{"compound": "LiSbS3", "space_group": "No. 161", "system": "neutral sulfur self-interstitial, supercell size: 30 atoms, reference: pure elements", "method": "PET-MAD-S 1.6 (machine-learned potential)", "defect formation energy [eV]": -0.1}
{"compound": "ordered PdSn0.5Ge0.5", "space_group": "No. 31", "method": "PET-MAD-S 1.6 (machine-learned potential)", "bulk modulus B0 [GPa]": 109}
{"compound": "α-tin(II) oxide", "space_group": "No. 129", "system": "neutral interstitial hydrogen atom, supercell of 32 atoms, under tin-rich conditions", "method": "PET-OMAD-S (machine-learned potential)", "remark": "doubtful: it includes the strain energy of another functional's geometry", "defect formation energy [eV]": 1.2}
{"compound": "TaMoS4", "space_group": "No. 187", "system": "neutral vacancy on the molybdenum sublattice, supercell size: 24 atoms, reference: pure elements", "method": "PBE+D3(BJ)", "defect formation energy [eV]": 6.9}
{"compound": "Ba2TiNbS6 (10-10) surface", "space_group": "No. 164", "system": "17.5 Å slab", "method": "WC", "remark": "doubtful: it includes the strain energy of another functional's geometry", "surface formation energy [J/m2]": 0.3}
{"compound": "ordered Hf0.5Zr0.5Se2", "space_group": "No. 11", "method": "PBE+D3(BJ)", "remark": "doubtful: the gap is so narrow that the bands may be crossed or inverted", "calculated energy gap [eV]": 0.1}
{"compound": "ordered Cd0.5Hg0.5ZrS3", "space_group": "No. 155", "method": "PBE", "mean atomic volume [Å³/atom]": 23}
{"compound": "ScGaS3", "space_group": "No. 156", "system": "atomically thin sheet, thickness 1 layer", "method": "PBE+D3(BJ)", "remark": "doubtful", "electron affinity χ [eV]": 3.9}
{"compound": "TaN", "space_group": "P-62m", "method": "r²SCAN+SOC", "DOS within ~0.2 eV of EF [states/eV per atom]": 0.087}
{"compound": "ordered InTe0.25Se0.5S0.25", "space_group": "No. 6", "system": "atomically thin sheet, thickness 1 layer", "method": "PBE+D3(BJ)", "energy of cleavage [J/m2]": 0.3}
{"compound": "ordered Si0.5Sn0.25Ge0.25", "space_group": "No. 115", "method": "BLYP", "calculated energy gap [eV]": 0.0}
{"compound": "InGa2Al3P3As3", "space_group": "No. 8", "method": "PBEsol+D3(BJ)", "remark": "doubtful: it includes the strain energy of another functional's geometry", "formation energy [eV per atom]": -0.3}
{"compound": "ordered Si0.5Ge0.5", "space_group": "No. 4", "method": "HSE06", "calculated largest eigenvalue gap in the neighborhood of the Fermi level [eV]": 1.103, "calculated ε(lowest unoccupied) − ε(highest occupied) [eV]": 1.103, "experimental value": "Si0.5Ge0.5 (alloy, amorphous): optical gap 1.45 eV (film, hydrogenated a-Si,Ge:H, about 50 at.% Ge, glow discharge, Tauc plot)"}
{"compound": "Ti3Ta3Al2C4", "space_group": "No. 156", "system": "neutral carbon self-interstitial, calculated in a cell of 48 atoms", "method": "r²SCAN", "greatest distance moved by any host atom [angstrom]": 0.172}
{"compound": "W4Re (0001) surface", "space_group": "No. 166", "system": "4.5 Å slab", "method": "PBEsol", "average nearest-neighbor distance [angstrom]": 2.481, "slab thickness d between the centres of the outermost atoms [angstrom]": 3.180, "min. internuclear distance [angstrom]": 2.427}
{"compound": "TiTaC", "space_group": "No. 74", "system": "vanadium atom occupying a titanium lattice site, 1/8 substitution", "method": "PBEsol", "lattice parameter a [angstrom]": 6.232, "b-axis length [angstrom]": 6.272, "lattice parameter c [angstrom]": 7.998, "average distance from the impurity site to the 3 nearest atoms [angstrom]": 2.050, "volume change per atom [%]": -1.273}
{"compound": "ordered Sn0.5Ge0.5Te", "space_group": "No. 160", "method": "PBE", "remark": "doubtful: it includes the strain energy of another functional's geometry", "formation energy [eV per atom]": -0.2}
{"compound": "Sc2GaN3", "space_group": "No. 139", "method": "r²SCAN", "calculated smallest valence-to-conduction band gap at the same k-point [eV]": 0.864}
{"compound": "ordered Mg0.5Cd0.5Se0.25Te0.75", "space_group": "No. 5", "system": "bismuth atom occupying a cadmium lattice site, 1/8 substitution", "method": "r²SCAN", "net spin magnetisation per cell [μB]": 1, "max. atomic spin moment ms [μB]": 0.301}
{"compound": "hexagonal close-packed lanthanum metal", "method": "PBE", "mean atomic volume [Å³/atom]": 38, "experimental value": "La (Fm-3m): volume 37.13 Å³/atom (diffraction)"}
{"compound": "Janus SnSSe", "method": "HSE06@PBE", "calculated energy gap [eV]": 1.4, "experimental value": "SnSSe (alloy, P-3m1): band gap 1.59 eV (nanostructure, diffuse reflectance)"}
{"compound": "ordered Ag2Se0.5Te0.5 (010) surface", "space_group": "No. 7", "system": "8.7 Å slab", "method": "SCAN", "electron affinity χ [eV]": 4.3}
{"compound": "SbVS4", "space_group": "No. 187", "system": "molybdenum atom occupying a vanadium lattice site, 1/4 substitution", "method": "PET-OMat-S (machine-learned potential)", "remark": "doubtful: it includes the strain energy of another functional's geometry", "energy of substitution [eV]": 0.2}
{"compound": "Ru2RhNiAl4", "space_group": "R-3m", "system": "neutral Ni vacancy, 32-atom cell", "method": "PBE", "DOS within ~0.4 eV of EF [states/eV per atom]": 0.275}